Computed values

1. Gd2W4O15 in P21/c, monoclinic, H interstitial: DFT (r2SCAN) binding energy of one added H atom -0.88 eV, volume that one added H atom takes up 3.8 Å³, change of the cell's net moment with one H atom added 1 μB
2. CaNi5Zn7 in Imm2: DFT (r2SCAN) energy of formation -0.2 eV per atom
3. ThRu3Si2 in P6/mmm, hexagonal: DFT (r2SCAN) density 10.00 g/cm³, energy above competing phases 56 meV/atom, cohesive energy 6.47 eV/atom, states at Fermi level 0.52 per eV per atom
4. SrMo5O8 in P21/c, monoclinic: hybrid DFT (HSE06) calculated least direct gap 0.72 eV, density 7.16 g/cm³
5. MgNi2 in Fd-3m, cubic, (311) slab: r2SCAN+rVV10 work function 4.2 eV
6. HfGe in Pnma, orthorhombic: DFT (r2SCAN) shear modulus 72 GPa, Young's modulus 185 GPa
7. alpha-aluminum arsenate: a search for surface states (r2SCAN) calculated reach of empty surface states into the gap 0.21 eV, calculated reach of filled surface states into the gap 0.20 eV, calculated part of the gap that surface states fill 0.41 eV
8. zircon-type terbium arsenate: r2SCAN+rVV10 (remark: 4f moments left out) net moment 0.0 μB per atom
9. AgV2O6 in P-1, triclinic: r2SCAN+U volume 12 Å³ per atom
10. KBaNi4P4 in Cmmm, orthorhombic: DFT (r2SCAN) energy of formation -0.7 eV per atom
11. Gd2WO6 in P212121, orthorhombic, ion: Cu, by: interstitial, directions: 1: a learned potential (on structures that it relaxed and DFT didn't) migration barrier for interstitial Cu along the easiest path, by a learned potential 1.506 eV
12. Fe11Si5 in I4/mmm: DFT (r2SCAN) volume 11 Å³ per atom
13. RuSi15C16 in Cm, monoclinic, (021) slab: DFT (r2SCAN) surface energy 2.6 J/m²
14. Sc2MgN in P63/mmc, hexagonal: DFT (r2SCAN) largest atomic moment 0.18 μB, magnetisation 0.00 T, size of the spin polarisation at Fermi level 0.00 %, lead of parallel spins over the best other order -5 meV per magnetic atom
15. Nb3P in I-4, tetragonal: DFT (r2SCAN) shear modulus 78 GPa, Young's modulus 207 GPa
16. Ag2CdSnTe4 in I-4, carriers: holes: HSE06 with spin-orbit coupling where it matters, averaged at 300 K, over all directions mean hole mass in HSE06 0.49 mₑ
17. Er2FeSi2 in C2/m, monoclinic, (20-1) slab: DFT (r2SCAN) adsorption energy of F by r2SCAN -2.785 eV
18. CsZr2Sb3O12 in R-3c, rhombohedral, temperature: 300: PET-OMAD, anharmonic (SCPH), static frequency at 300 K, on a structure that the potential relaxed and DFT didn't static frequency of the lowest optical mode at Γ at 300 K by SCPH in a learned potential -26 cm⁻¹
19. Ca4Al2Si2O11 in C2, monoclinic: hybrid DFT (HSE06) calculated least direct gap 6.59 eV
20. Co9Ge4B2 in I-42m, tetragonal, (110) slab: RPBE surface energy 1.3 J/m²
21. Mg4Mo2O9 in P-3c1, trigonal: hybrid DFT (HSE06) calculated least direct gap 1.52 eV, density 4.61 g/cm³
22. Hf5TaN6 in C2/m, monoclinic: DFT (r2SCAN) net moment 0.0 μB per atom
23. Cu2ZnSiTeSe3 in Cm, monoclinic: r2SCAN+rVV10 energy of the cheapest swap of two unlike atoms 0.16 eV
24. Y7In8GeTe16 in R-3m: DFT (r2SCAN) net moment 0.0 μB per atom
25. Zr3O in R32: DFT (r2SCAN) net moment 0.0 μB per atom
26. Rh4Ge3Sb in Pm, monoclinic: DFT (r2SCAN) shear modulus 71 GPa, Young's modulus 187 GPa
27. ThFeAl4 in Cmcm: DFT (r2SCAN) root-mean-square Fermi velocity 3.60 10⁵ m/s, plasma frequency along a 3.74 eV, plasma frequency along b 1.78 eV, plasma frequency along c 3.35 eV
28. Ba2GeTe2Se2 in P21/m, monoclinic: r2SCAN+rVV10 volume 34 Å³ per atom [measured: volume = 33.13 Å³/atom (diffraction)]
29. ZrSi2O6 in C2/c, monoclinic: r2SCAN+rVV10 density 3.54 g/cm³, energy above competing phases 72 meV/atom, cohesive energy 6.90 eV/atom
30. Sc5TlGa2 in I4/mcm, tetragonal: r2SCAN+rVV10 density 5.47 g/cm³, energy above competing phases -1 meV/atom, cohesive energy 4.24 eV/atom, states at Fermi level 0.54 per eV per atom
31. ordered Hf0.5Zr0.5O2 in P21/c, monoclinic: DFT (r2SCAN) volume 13 Å³ per atom
32. Sc2CuSi3 in Fmmm, orthorhombic: DFT (r2SCAN) energy of formation -0.6 eV per atom